HSE06+D3(BJ) run on AlSiS (R-3m) finished: computed smallest valence-to-conduction band gap at the same k-point = 2.262 eV
LDA run on Sn4Si5Ge (Imm2) (remark: doubtful: it includes the strain energy of another functional's geometry) finished: heat of formation = 0.14 eV/atom
r2SCAN run on SrGeF (R-3m) finished: lowest zone-center optical phonon frequency (negative if imaginary) = 90.69 1/cm
HSE06 run on ZnV2O6 (C2) finished: computed band gap = 4.11 eV; vs experiment: ZnV2O6 (C2/m): band gap 2.09 eV (powder, diffuse reflectance)
PBEsol run on HfTaAl2 (Cmmm) (remark: without LO-TO splitting) finished: highest phonon wavenumber at q = 0 (without LO–TO splitting) = 323 1/cm
HSE12 run on CuRh (Pm-3m) finished: computed band gap = 0.00 eV
SevenNet-0 (machine-learned potential) run on VCdAg₂Te₄ (I-42m), under uniaxial strain of -1% in the [001] direction (remark: without LO-TO splitting) finished: highest phonon wavenumber at q = 0 (without LO–TO splitting) = 201 1/cm
SevenNet-0 (machine-learned potential) run on Pb2CdSnTe4 (P2/m) finished: heat of formation = -0.38 eV/atom
PET-OMat-S+D3(BJ) (machine-learned potential) run on AlGa₅N₆ (P31m) finished: atomic volume = 11.3 Å³/atom
PET-OMAD-S (machine-learned potential) run on SrIrAl4Si2 (P4/mmm) finished: C44 = 65.02 GPa, polycrystalline Poisson's ratio ν (Hill average) = 0.250, longitudinal wave velocity of the polycrystalline aggregate = 5.608 km/s, transverse elastic wave velocity in the polycrystal = 3.236 km/s, Debye temperature from elastic constants = 405.8 K
PBEsol run on rock-salt indium monoselenide (Fm-3m) (remark: without LO-TO splitting) finished: highest phonon wavenumber at q = 0 (without LO–TO splitting) = 101 1/cm; vs experiment: InSe (gamma (layered), R3m): highest zone-centre phonon 227 cm⁻¹ (Raman)
MS-PBEl run on Rh₃CaSiGe (P-6m2) finished: atomic volume = 16.6 Å³/atom
PBEsol run on Mn₃HgSTe₃ (Amm2) (remark: not the ground state) finished: average DOS within approximately ±0.2 eV of the Fermi level = 0.418 states/eV per atom, spin polarization near the Fermi level = -37.22 %, largest atomic spin magnetic moment = 4.317 Bohr magnetons
optB88-vdW run on Ni₂Co (I4/mmm), -0.5% equibiaxial strain in (001) finished: average DOS within approximately ±0.2 eV of the Fermi level = 1.028 states/eV per atom, mean Fermi velocity ⟨vF⟩ = 3.297 10⁵ m/s, spin polarization near the Fermi level = -70.34 %, largest atomic spin magnetic moment = 1.689 Bohr magnetons, total energy per atom referenced to zero strain = 0.494 meV atom⁻¹, average in-plane stress (σxx + σyy)/2 (tensile > 0) = -1.485 GPa
PBEsol run on AlGa₃PN₃ (Pm) finished: longitudinal wave velocity of the polycrystalline aggregate = 7.229 km/s, transverse elastic wave velocity in the polycrystal = 4.063 km/s, Debye temperature from elastic constants = 571.6 K
SevenNet-l3i5 (machine-learned potential) run on anatase-type tin dioxide finished: ΔE (vs. Pnma phase) = -73.50 meV atom⁻¹
r2SCAN+D3(BJ)-ATM+SOC run on Pd5Hg (C2/m) finished: average DOS within approximately ±0.4 eV of the Fermi level = 1.188 states/eV per atom
r2SCAN+D3(BJ) run on Ti₂HfS₅Se (P3m1) (remark: without LO-TO splitting) finished: highest phonon wavenumber at q = 0 (without LO–TO splitting) = 373 1/cm
HSE06 run on TiPdSi (P-62m), on the lattice of TiCoSi finished: computed band gap = 0.00 eV
r2SCAN run on VW₂Al₃ (P4/mmm), at the lattice parameters of Ta₃W₂V (remark: without LO-TO splitting) finished: highest phonon wavenumber at q = 0 (without LO–TO splitting) = 367 1/cm
PBEsol run on Cu₄Cs₄Te₃Se (Cm), under uniaxial strain of -4.5% in the [100] direction (remark: without LO-TO splitting) finished: highest phonon wavenumber at q = 0 (without LO–TO splitting) = 310 1/cm
SevenNet-0 (machine-learned potential) run on Al₃Ga₄PAs₆ (R3m), under uniaxial strain of +3% in the [0001] direction finished: atomic volume = 23.5 Å³/atom
rVV10 run on PdBaTe (F-43m) (remark: without LO-TO splitting) finished: highest phonon wavenumber at q = 0 (without LO–TO splitting) = 115 1/cm
rev-vdW-DF2 run on Nb2MoPd (P4/mmm) finished: atomic volume = 16.7 Å³/atom